{"compound": "Sn₄S₇Te", "space_group": "R3m", "method": "HSE06", "computed energy band gap [eV]": 1.1}
{"compound": "VPtAl2", "space_group": "P4/mmm", "method": "HSE06", "average volume per atom [Å3/atom]": 14}
{"compound": "MgCd₂ZnSO₃", "space_group": "Pm", "system": "uniaxial strain ε = +0.8% along [010]", "method": "SevenNet-0 (machine-learned potential)", "remark": "without LO-TO splitting", "maximum zone-center phonon frequency (no LO-TO splitting) [cm^-1]": 486}
{"compound": "SrCaBi₄O₈", "space_group": "Cm", "system": "biaxial ε∥ = +1.2%, (100) plane", "method": "HSE06+D3(BJ)", "computed energy band gap [eV]": 3.7}
{"compound": "LiZrPtGa", "space_group": "F4̄3m", "system": "biaxial ε∥ = +1.5%, (001) plane", "method": "PBEsol", "average volume per atom [Å3/atom]": 16}
{"compound": "Co₃Al₂B₂", "space_group": "Cmmm", "method": "OFR2", "DOS near EF (about ±0.2 eV) [states/eV per atom]": 0.642}
{"compound": "K₂Pt", "space_group": "Fm3̄m", "method": "HSE06", "computed energy band gap [eV]": 2.1}
{"compound": "AgCuAl", "space_group": "Fmmm", "method": "PBEsol", "DOS near EF (about ±0.2 eV) [states/eV per atom]": 0.330, "ħω_p (directional average) [eV]": 7.161, "direction-averaged ρλ [10⁻¹⁶ Ω m²]": 9.670}
{"compound": "PdCo₂Sn₄", "space_group": "R3̄m", "method": "r2SCAN+rVV10", "enthalpy of formation [eV/atom]": -0.1}
{"compound": "Co₂C", "space_group": "Pnnm", "system": "uniaxial strain ε = -1.2% along [100]", "method": "HSE06", "average volume per atom [Å3/atom]": 9, "experiment": "unstrained Co2C (Pnnm): volume 9.38 Å³/atom (diffraction)"}
{"compound": "YTiAu₂Ge₂", "space_group": "P3m1", "method": "MACE-MPA-0 (machine-learned potential)", "incompressibility [GPa]": 92}
{"compound": "InAlBAs₃", "space_group": "Pmn2₁", "method": "PBEsol", "remark": "doubtful: the gap is so narrow that the bands may be inverted", "harmonic average of the effective mass of holes over crystal directions [m0]": 0.132}
{"compound": "Mg₂Pb₂SnS₅", "space_group": "R3m", "system": "P = 2 GPa", "method": "SOGGA", "average volume per atom [Å3/atom]": 21}
{"compound": "CuPt-ordered Ga2PAs", "space_group": "R3m", "system": "+1% biaxial strain in the (0001) plane", "method": "TPSSh", "computed energy band gap [eV]": 1.6, "experiment": "unstrained GaP0.5As0.5 (alloy, F-43m): band gap 2.05 eV"}
{"compound": "K₂SrMg₂S₄", "space_group": "C2/m", "method": "SCAN0", "computed min. direct gap [eV]": 4.613}
{"compound": "Zn2Cd2SeS2Te", "space_group": "Cm", "method": "Stillinger-Weber (force field)", "incompressibility [GPa]": 68}